Computed values

MoGeSi(110) slab (I4mm), 4.6 Å thin film by optB88-vdW → work function 4.52 eV
L12 TiNi3 (Pm-3m), (111) surface, 8.2 Å film by DFT (LDA) (remark: doubtful) → work function 5.23 eV
rock-salt CdTe (Fm-3m), (110) surface, 10.7 Å film by DFT (LDA) → work function 5.05 eV [experiment: CdTe (F-43m): work function = 5.7 eV (p-type)]
TaNbN2 (Imm2), (100) surface, 8.8 Å film by DFT-PBEsol → work function 4.32 eV
palladium nickel silicide PdNiSi₂ (Pmm2), (110) face, 9.1 Å thin film by DFT (LDA) → work function 4.99 eV
strontium tin phosphide SrSnP, film, in (001) orientation,, thickness ≈ 9 Å, indices referred to the ordered cell, Pb substituted for the outermost Sn by WC → work function 4.25 eV
bcc Fe (Im-3m), (111) surface, 4.8 Å film by DFT-PBEsol → work function 4.02 eV [experiment: work function = 4.81 eV ((111) face)]
Si₂CGe(112̄0) slab (P3m1), 5.2 Å thin film by DFT-PBE → work function 4.49 eV
CeAgSb2 (P4/nmm), (100) surface, 8.7 Å film by DFT (r2SCAN) (remark: doubtful) → work function 4.05 eV
titanium platinum silicide TiPtSi₂ (P2₁/m), (010) face, 7.4 Å thin film by DFT-PBEsol → work function 4.47 eV
thorium digermanide(100) slab (Cmmm), 8.0 Å thin film by DFT-PBEsol → work function 4.02 eV
W₂Ag intermetallic (Fmmm), (001) face, 20.8 Å thin film by WC → work function 5.51 eV
NiAgCu₂ intermetallic (I4̄m2), (100) face, 5.5 Å thin film by DFT (LDA) (remark: doubtful) → work function 5.02 eV
ordered Sb₂S₀.₅Se₀.₅Te₂, Zn at the Sb position (site 4 of 4) in a sheet, site fraction 1/8 by DFT (LDA) (remark: doubtful) → work function 5.62 eV
NbTaMo2 (Fm-3m), (110) surface, 9.0 Å film by DFT-PBE → work function 4.49 eV
La₂Co₂O₃Se₂(100) slab (I4/mmm), 4.0 Å thin film by DFT-PBEsol (remark: not the ground state) → work function 4.39 eV
HfTiGe2Si2 (F222), (110) surface, 8.7 Å film by DFT-PBEsol → work function 4.08 eV
niobium selenide Nb₂Se₃ (P2₁/m), (010) face, 3.4 Å thin film by DFT-PBE → work function 4.64 eV
HfTiSi2 (P21/m), (010) surface, 5.5 Å film by DFT-PBE → work function 3.98 eV
Pt2Si (I4/mmm), (100) surface, 7.9 Å film by DFT-PBE → work function 5.20 eV [experiment: Pt2Si (I4/mmm): work function = 5.6 eV (approximate mid-value of reported values)]
gallium phosphide(0001) slab (R3̄m), 18.9 Å thin film by PBEsol+D3+SOC → work function 4.61 eV [experiment: GaP (F-43m): work function = 4.7 eV]
iron digermanide(101) slab (I4/mcm), 5.6 Å thin film by DFT-PBE (remark: not the ground state) → work function 4.25 eV
HfZrSnSe6 (P312), sheet, 3 layers by optB88-vdW (remark: doubtful) → work function 5.91 eV
iridium nickel silicide IrNiSi₂ (Pmm2), (110) face, 4.5 Å thin film by RPBE → work function 4.80 eV